First-principles data

In the lab, V2O3 (R-3c) shows a C33 of 332 GPa (trigonal, single crystal, 293 K, ultrasonic) and a C44 of 80 GPa (trigonal, single crystal, 293 K, ultrasonic). Calculations on corundum-type V2O3 with SCAN yield an elastic constant C33 of 351 GPa, an elastic constant C44 of 116 GPa and an elastic constant C66 of 96.9 GPa. In the lab, FeAl2O4 (Fd-3m) shows a C44 of 133.5 GPa (hercynite, spinel, single crystal, 298 K). Calculations on FeAl2O4 spinel with PBE0 yield an elastic constant C33 of 274 GPa, an elastic constant C44 of 125 GPa and an elastic constant C66 of 125 GPa. As measured, LiIn (Fd-3m) has a C44 of 26.66 GPa (single crystal, 293 K, ultrasonic). With revPBE, we obtain for B32 LiIn an elastic constant C33 of 30.8 GPa, an elastic constant C44 of 22.4 GPa and an elastic constant C66 of 22.4 GPa. Calculations on alpha-Ti3SiC2 with revPBE yield an elastic constant C33 of 340 GPa, an elastic constant C44 of 144 GPa and an elastic constant C66 of 133 GPa. Calculations on arcanite (K2SO4) with optB86b-vdW yield an elastic constant C33 of 62.1 GPa, an elastic constant C44 of 14.9 GPa and an elastic constant C66 of 21.1 GPa. When Ta (Im-3m) is measured, the C44 is 82.5 GPa (single crystal, 293 K, adiabatic). Calculations on bcc Ta with LAK yield an elastic constant C33 of 249 GPa, an elastic constant C44 of 88.9 GPa and an elastic constant C66 of 88.9 GPa. With revPBE, we obtain for wolframite-type MgWO4 (space group P2/c) an elastic constant C33 of 255 GPa, an elastic constant C44 of 55.7 GPa and an elastic constant C66 of 23.4 GPa. With BLYP, we obtain for orthorhombic LaGaO3 an elastic constant C33 of 259 GPa, an elastic constant C44 of 81.4 GPa and an elastic constant C66 of 92.7 GPa. With B3LYP, we obtain for orthorhombic NdScO3 (space group Pnma) an elastic constant C33 of 289 GPa, an elastic constant C44 of 88.4 GPa and an elastic constant C66 of 105 GPa. In the lab, YS (Fm-3m) shows a C44 of 30 GPa. With r²SCAN0, we obtain for rock-salt YS (space group Fm-3m) an elastic constant C33 of 245 GPa, an elastic constant C44 of 22.6 GPa and an elastic constant C66 of 22.6 GPa. With PBEsol, we obtain for cubic SrGeO3 (space group Pm-3m) an elastic constant C33 of 317 GPa, an elastic constant C44 of 148 GPa and an elastic constant C66 of 148 GPa. With r²SCAN0, we obtain for h-HoMnO3 an elastic constant C33 of 366 GPa, an elastic constant C44 of 114 GPa and an elastic constant C66 of 64.9 GPa. With RPBE, we obtain for hexagonal WB4 (space group P6_3/mmc) an elastic constant C33 of 944 GPa, an elastic constant C44 of 150 GPa and an elastic constant C66 of 212 GPa. Experiment gives FeCr2O4 (Fd-3m) a C44 of 116.7 GPa (chromite, single crystal, 298 K). Calculations on chromite (FeCr2O4) with revPBE+D3 (remark: D3 may have made this false) yield an elastic constant C33 of 232 GPa, an elastic constant C44 of 71.3 GPa and an elastic constant C66 of 71.3 GPa. With RPBE, we obtain for cubic Hf3N4 an elastic constant C33 of 327 GPa, an elastic constant C44 of 84.3 GPa and an elastic constant C66 of 84.3 GPa. In the lab, AgBr (Fm-3m) shows a C44 of 7.24 GPa (NaCl type, single crystal, 300 K). With PBE0, we obtain for rock-salt AgBr (space group Fm-3m) an elastic constant C33 of 55.1 GPa, an elastic constant C44 of 8.2 GPa and an elastic constant C66 of 8.2 GPa. With PBE+D3, we obtain for chalcopyrite CuAlS2 (space group I-42d) an elastic constant C33 of 121 GPa, an elastic constant C44 of 48.8 GPa and an elastic constant C66 of 48.6 GPa. In experiments on LiH (Fm-3m), the C44 is 46.37 GPa (B1, single crystal, 298 K). With LDA, we obtain for LiH (space group Fm-3m) an elastic constant C33 of 102 GPa, an elastic constant C44 of 51.6 GPa and an elastic constant C66 of 51.6 GPa. Calculations on rock-salt CaTe (space group Fm-3m) with optB88-vdW yield an elastic constant C33 of 91.9 GPa, an elastic constant C44 of 19.5 GPa and an elastic constant C66 of 19.5 GPa. Calculations on tetragonal TiBe12 (space group I4/mmm) with BEEF-vdW yield an elastic constant C33 of 297 GPa, an elastic constant C44 of 132 GPa and an elastic constant C66 of 114 GPa. With vdW-DF3-opt2, we obtain for Ti2AlN MAX phase an elastic constant C33 of 293 GPa, an elastic constant C44 of 130 GPa and an elastic constant C66 of 124 GPa. Experiment gives Ca2MgSi2O7 (P-421m) a C33 of 151 GPa (295 K, piezoelectric resonance), a C44 of 30 GPa (295 K, piezoelectric resonance) and a C66 of 54 GPa (295 K, piezoelectric resonance). Calculations on akermanite Ca2MgSi2O7 with HSE06+D3 yield an elastic constant C33 of 171 GPa, an elastic constant C44 of 30.6 GPa and an elastic constant C66 of 64.8 GPa. When AgI (P63mc) is measured, the C33 is 35.4 GPa (β, single crystal, 298 K, constant electric field), the C44 is 3.73 GPa (β, single crystal, 298 K, constant electric field) and the C66 is 3.99 GPa (wurtzite, 298 K). With RPBE, we obtain for β-AgI (space group P6_3mc) an elastic constant C33 of 31.7 GPa, an elastic constant C44 of 5.1 GPa and an elastic constant C66 of 5.6 GPa. Calculations on Rb2CuCl4 (space group Cmce) with rev-vdW-DF2 yield an elastic constant C33 of 28.1 GPa, an elastic constant C44 of 14.1 GPa and an elastic constant C66 of 4.1 GPa. With LDA, we obtain for hcp Tc (space group P6_3/mmc) an elastic constant C33 of 621 GPa, an elastic constant C44 of 146 GPa and an elastic constant C66 of 148 GPa. With r²SCAN+rVV10, we obtain for celestite (SrSO4) an elastic constant C33 of 138 GPa, an elastic constant C44 of 7.0 GPa and an elastic constant C66 of 29.8 GPa. Calculations on famatinite-type Cu3SbSe4 with vdW-DF3-opt2 yield an elastic constant C33 of 78.0 GPa, an elastic constant C44 of 26.7 GPa and an elastic constant C66 of 24.2 GPa. Calculations on O'3-NaNiO2 with RPBE yield an elastic constant C33 of 171 GPa, an elastic constant C44 of 51.3 GPa and an elastic constant C66 of 69.5 GPa. As measured, CsBr (Pm-3m) has a C44 of 7.5 GPa (CsCl structure, single crystal, 298 K, adiabatic, ultrasonic). With r²SCAN+D4, we obtain for CsCl-type CsBr an elastic constant C33 of 31.4 GPa, an elastic constant C44 of 8.9 GPa and an elastic constant C66 of 8.9 GPa. Calculations on chrysoberyl (BeAl2O4) with r²SCAN+D3 yield an elastic constant C33 of 541 GPa, an elastic constant C44 of 152 GPa and an elastic constant C66 of 153 GPa. Experiment gives ZrC (Fm-3m) a C44 of 159.3 GPa (rock salt, single crystal). With PBEsol, we obtain for rock-salt ZrC an elastic constant C33 of 499 GPa, an elastic constant C44 of 155 GPa and an elastic constant C66 of 155 GPa. Calculations on tetragonal BaMn2P2 (space group I4/mmm) with vdW-DF2 yield an elastic constant C33 of 82.5 GPa, an elastic constant C44 of 22.1 GPa and an elastic constant C66 of 32.7 GPa.